Calculated properties

HSE06 gives intermetallic LiMnBi (No. 129) a directional harmonic mean hole mass ⟨1/m_h*⟩⁻¹ of 0.270 m0 and a maximum spin magnetic moment on a single atom of 4.479 Bohr magnetons.
HSE06 predicts that CaCoNiSi2 (I-4m2) (remark: doubtful: it includes the strain energy of another functional's geometry) has a formation energy of -0.47 eV atom⁻¹.
SevenNet-l3i5 (machine-learned potential) predicts that the yttrium cobalt platinum silicide Y2CoPt3Si4 (No. 115) (remark: without LO-TO splitting) has a highest-frequency Γ mode without LO–TO splitting of 370 cm-1.
MACE-MPA-0 (machine-learned potential) gives intermetallic Mn4FePtPd4 (No. 99) (remark: not the ground state; doubtful: it relaxed to a cell whose proportions differ from the given one's by over 8%) a Voigt–Reuss–Hill shear modulus of 34.14 GPa, a VRH-averaged elastic modulus E of 94.66 GPa, a C11 of 141.1 GPa, a C12 of 132.2 GPa, a C13 of 142.5 GPa and a C33 of 167.2 GPa.
LDA gives C5FeTe5 (No. 15) (lattice fixed to that of C5FeSe5) a computed E_gap of 0.00 eV.
r2SCAN+D3(BJ) gives the calcium magnesium titanium oxide CaMgTi4O8 (No. 38) a formation energy of -3.20 eV atom⁻¹.
rVV10 predicts that C10H4N2S2 (No. 14) ((010) in-plane biaxial strain of +2%) has a directional harmonic mean hole mass ⟨1/m_h*⟩⁻¹ of 2.555 m0.
MN15 predicts that rhombohedral tungsten(IV) sulfide has a computed E_gap of 3.11 eV. When it is measured, the optical gap is 2.07 eV (3R).
rev-vdW-DF2 predicts that Hf3TiS2Se6 (No. 156) has a formation energy of -1.37 eV atom⁻¹.
r²SCAN gives Ag2VPO6 (No. 12) a formation energy of -1.85 eV atom⁻¹.
SevenNet-l3i5 (machine-learned potential) gives Y2Pd5Si2 (P4/mmm) a Voigt–Reuss–Hill shear modulus of 38.60 GPa, a VRH-averaged elastic modulus E of 105.3 GPa, a C11 of 170.0 GPa, a C12 of 97.87 GPa, a C13 of 112.7 GPa and a C33 of 177.1 GPa.
PBEsol gives a freestanding sheet of GeSbGaTe4 a computed E_gap of 0.00 eV.
revTPSS predicts that Hf6GeAs2 (No. 143) (remark: doubtful: it includes the strain energy of another functional's geometry) has a formation energy of -0.82 eV atom⁻¹.
r²SCAN gives 3R-calcium disilicide a mean atomic volume of 22.4 A^3/atom. Measurements on CaSi2 (P-3m1) find a volume of 22.25 Å³/atom (diffraction).
HSE06 gives LaHfSbO6 (No. 149) ((11-20) in-plane biaxial strain of -1%) a mean atomic volume of 14.2 A^3/atom.
HSE06+D3(BJ) gives LuInO3 (Cmc21) a computed E_gap of 2.94 eV.